First-principles data

* Na₂RuZnC₆N₆ [Fm3̄m]: LDA (remark: doubtful: it includes the strain energy of another functional's geometry) formation energy from the elements 0.01 eV per atom
* CsLiTeCl₆ [P312]: r2SCAN+D4 lowest optical-branch frequency at the BZ center (negative for an imaginary mode) 37.91 cm-1, ε_∞ (isotropic average) 2.920, static refractive index n(0) averaged over directions 1.709, birefringence (n_e − n_o) -0.117
* In₃Te₄ [R3̄m], +0.75% uniaxial strain along [1-100]: HSE06+D3(BJ) DOS within ~0.2 eV of E_F 0.175 states/eV per atom, strain energy 0.332 meV per atom, axial stress under uniaxial loading (tensile positive) 0.475 GPa
* Ca₂Mg₂Si₃Ge₃ [Pm]: PET-OMAD-S (machine-learned potential) arithmetic mean of the Voigt and Reuss shear moduli 17.44 GPa, VRH-averaged elastic modulus E 46.70 GPa, Γ-point frequency of the computational cell's topmost phonon branch 385.6 cm-1, mixing energy relative to CaMgSi₃ and CaMgGe₃ in the Pmn21 structure -33.03 meV per atom, Poisson's ratio from the Hill-averaged bulk and shear moduli 0.339, longitudinal acoustic velocity (polycrystalline average) 4.775 km s⁻¹
* CaLa₂Ru [P4/mmm]: optB88-vdW formation energy from the elements -0.12 eV per atom
* ScSbO4 [Cmmm]: mBJ directionally averaged hole effective mass (harmonic mean) 2.198 m₀
* β-CoAl: PBEsol average volume per atom 11.2 Å3/atom
* W₂IrRu [Cmmm]: PBEsol intrinsic resistivity at 300 K 10.6 uOhm cm
* InAl₂SbAs₂ [Cm]: PBEsol longitudinal acoustic velocity (polycrystalline average) 4.699 km s⁻¹, isotropic aggregate V_S 2.607 km s⁻¹, Debye temperature from elastic wave velocities 290.2 K
* MnTiF₆ [Fm3̄m], -1% uniaxial strain along [111]: MACE-MPA-0 (machine-learned potential) (remark: without LO-TO splitting) top zone-centre optical mode 630 cm-1
* AgAuZnCl₄ [I4̄]: PBEsol average volume per atom 24.6 Å3/atom
* Zn₂SeTe [I4̄2d]: PET-OMat-S (machine-learned potential) C44 32.83 GPa, Poisson's ratio from the Hill-averaged bulk and shear moduli 0.289, longitudinal acoustic velocity (polycrystalline average) 3.874 km s⁻¹, isotropic aggregate V_S 2.111 km s⁻¹, Debye temperature from elastic wave velocities 235.3 K
* theta-Al₂O₃ [C2/m], -1% uniaxial strain along [010]: M05-2X computed direct band gap 10.62 eV; vs observed: unstrained Al2O3 (α, R-3c): band gap = 8.7 eV (single crystal)
* L12 TiIr₃: OFR2 DOS within ~0.2 eV of E_F 0.686 states/eV per atom, ⟨v_F⟩ 4.755 10⁵ m/s
* Ag₂CdZrS₄ [I4̄2m], -1.5% biaxial strain in the (100) plane: PET-MAD-S 1.6 (machine-learned potential) (remark: without LO-TO splitting) top zone-centre optical mode 365 cm-1
* AgCuAl₂Te₄ [I4̄], +3% biaxial strain in the (100) plane, other dimensions held: PBEsol lowest optical-branch frequency at the BZ center (negative for an imaginary mode) 48.11 cm-1
* WNbCSn [P3̄m1]: HSE06 DOS within ~0.2 eV of E_F 0.440 states/eV per atom
* BaSr3Au4Sb4 [C2/m]: r2SCAN formation energy from the elements -1.03 eV per atom
* Mg3ZnZr4Rh4 [I4mm]: MACE-MPA-0 (machine-learned potential) average volume per atom 17.8 Å3/atom
* CdB₂GeO₆ [R3̄]: PBEsol (remark: without LO-TO splitting) top zone-centre optical mode 1226 cm-1
* scheelite-type YVO₄, +1% uniaxial strain along [001]: PBEsol static dielectric constant κ 16.6; vs observed: unstrained YVO4 (I41/amd): static permittivity = 11.03 (polycrystal, microwave TE01δ resonator)
* MoZr3Nb2N6 [P-6m2]: HSE06 lowest optical-branch frequency at the BZ center (negative for an imaginary mode) 67.38 cm-1
* Ti₂AlC MAX phase [P6₃/mmc]: MS2 formation energy from the elements -0.75 eV per atom
* ZnAl2O4 spinel [Fd-3m], -0.5% biaxial strain in the (001) plane: PET-MAD-S 1.6 (machine-learned potential) strain energy 0.420 meV per atom, mean in-plane stress σ_∥ (positive = tensile) -1.435 GPa